Computed values

Q: What does HSE06 give for the (11-20) surface of Zr2IrAuSn2 (R3m) (4.5 Å film) (remark: doubtful: the step to a band edge, which was taken from another method's bands, may not hold here)?
A: The calculated electronic band gap is 0.5 eV.

Q: What does PBE give for Al₄YLa₃O₁₂ (#229)?
A: The calculated electronic band gap is 3.3 eV.

When SnS2 (P-3m1) is measured, the band gap is 2.27 eV (monolayer).
Q: What does HSE06@PBE give for a sheet of 2H-SnS2 (P-3m1) (3 layers)?
A: The calculated electronic band gap is 2.2 eV.

Measurements on CsI (B2 (CsCl type), Pm-3m) find a band gap of 6.4 eV (at zero pressure).
Task: estimate the HSE06 result for a B2 caesium iodide(110) slab (16.5 Å film).
Answer: calculated electronic band gap 4.3 eV

Task: estimate the rev-vdW-DF2 result for Ge2SeTe (P21/m).
Answer: calculated electronic band gap 0.2 eV

In experiments on Ge2SSe (alloy, Pnma), the band gap is 1.38 eV (polarised absorption and photoreflectance).
Q: What does HSE06@PBE give for Ge2SSe (Pmc21)?
A: The calculated electronic band gap is 1.5 eV.

Task: estimate the HSE06@PBE result for a (10-10) surface slab of gallium mononitride (about 11 Å thick).
Answer: calculated electronic band gap 2.6 eV

Task: estimate the HSE06@PBE result for Te₇Se₂ (#1).
Answer: calculated electronic band gap 0.7 eV

Task: estimate the LDA result for an ordered Sn₀.₅Ge₀.₅(100) slab (#51) (4.3 Å film, hydrogen-capped).
Answer: calculated electronic band gap 1.3 eV

Task: estimate the PBE result for a SnPbO₂(110) slab (#74) (5.9 Å film).
Answer: calculated electronic band gap 1.2 eV

Measurements on bulk Al2O3 (α (sapphire), R-3c) find a band gap of 8.8 eV.
Task: estimate the PBE result for an aluminum(III) oxide(11-20) slab (#160) (9.1 Å film).
Answer: calculated electronic band gap 3.3 eV

Q: What does optB88-vdW give for Co₂SrAs₂ (#139)?
A: The calculated electronic band gap is 0.0 eV.

Measurements on InAs0.50Sb0.50 (alloy, zinc blende, F-43m) find a band gap of 0.11 eV (film, 5 K, magneto-infrared transmission).
Q: What does vdW-DF-C09 give for the (11-20) surface of CuPt-ordered In2AsSb (R3m) (4.4 Å film)?
A: The calculated electronic band gap is 1.4 eV.

Task: estimate the PBEsol result for In₂NP (#26).
Answer: calculated electronic band gap 0.0 eV

Q: What does r2SCAN give for Zn₃STe₂ (#156)?
A: The calculated electronic band gap is 0.8 eV.

In experiments on SiO2 (P3221), the band gap is 9.0 eV (quartz, approximate).
Q: What does HSE06 give for α-quartz silicon(IV) oxide?
A: The calculated electronic band gap is 7.7 eV.

Measurements on bulk BAs (cubic (zinc blende), F-43m) find a band gap of 1.82 eV (single crystal, 300 K, UV-visible absorption).
Q: What does LDA give for an atomically thin sheet of boron monoarsenide (#194) (2 layers)?
A: The calculated electronic band gap is 0.2 eV.

Q: What does HSE06@PBE give for InGaBAl₃N₆ (#8) (remark: doubtful: the cells may differ in a second way, such as a distortion that only some of them made, so their differences needn't come from the stated change)?
A: The calculated electronic band gap is 3.2 eV.

Task: estimate the PBE+D3(BJ) result for an atomically thin sheet of ordered In₀.₇₅Ga₀.₂₅Se (#8) (1 layer).
Answer: calculated electronic band gap 1.6 eV

Q: What does HSEsol give for a (100) surface slab of protactinium diantimonide (about 9 Å thick, with P for the outermost Sb)?
A: The calculated electronic band gap is 0.4 eV.

When bulk Sb2Te3 (tetradymite, R-3m) is measured, the band gap is 0.3 eV (298 K).
Q: What does r²SCAN+rVV10 give for an atomically thin sheet of diantimony tritelluride (#166) (3 layers)?
A: The calculated electronic band gap is 0.3 eV.

When InAs0.6Sb0.4 (random alloy without CuPt ordering, F-43m) is measured, the band gap is 0.12 eV (film, 13 K, photoluminescence).
Task: estimate the PBE+D4 result for ordered InAs₀.₆Sb₀.₄ (#119).
Answer: calculated electronic band gap 0.0 eV

Task: estimate the r²SCAN+D3(BJ) result for AgCuCl₂ (#115).
Answer: calculated electronic band gap 0.6 eV

Q: What does LDA give for Ti₂ZrHfSr₄O₁₂ (#139)?
A: The calculated electronic band gap is 2.2 eV.

In the lab, MgO (Fm-3m) shows a band gap of 7.67 eV (rocksalt, direct).
Q: What does revPBE+D3(BJ) give for periclase (magnesium monoxide)?
A: The calculated electronic band gap is 5.0 eV.

Experimentally, bulk CdO (Fm-3m) has a band gap of 0.8 eV.
Q: What does PBEsol give for the (110) surface of CdO (F-43m) (9.0 Å film)?
A: The calculated electronic band gap is 0.5 eV.

In the lab, NaCl (Fm-3m) shows a band gap of 8.5 eV (NaCl structure, approximate value).
Q: What does MS2 give for B1 common salt?
A: The calculated electronic band gap is 5.7 eV.

Experiment gives bulk AlH3 (R-3c) an optical gap of 3.72 eV (powder, UV-vis diffuse reflectance absorption edge).
Task: estimate the PBE result for an aluminum trihydride(11-20) slab (#167) (6.6 Å film).
Answer: calculated electronic band gap 2.3 eV

When bulk Cu (phase not stated) is measured, the band gap is 0 eV (a metal, no gap).
Q: What does PBE give for a hcp copper(11-20) slab (6.4 Å film)?
A: The calculated electronic band gap is 0.0 eV.

Task: estimate the PBE0@PBE result for the (11-20) surface of Al2AsSb (P3m1) (6.3 Å film).
Answer: calculated electronic band gap 1.8 eV

Task: estimate the r2SCAN result for a Sn₂Sb₂Se₅(010) slab (#8) (8.9 Å film).
Answer: calculated electronic band gap 0.2 eV

Task: estimate the PBEsol result for a HgAg₂SiTe₄(100) slab (#121) (12.6 Å film).
Answer: calculated electronic band gap 0.9 eV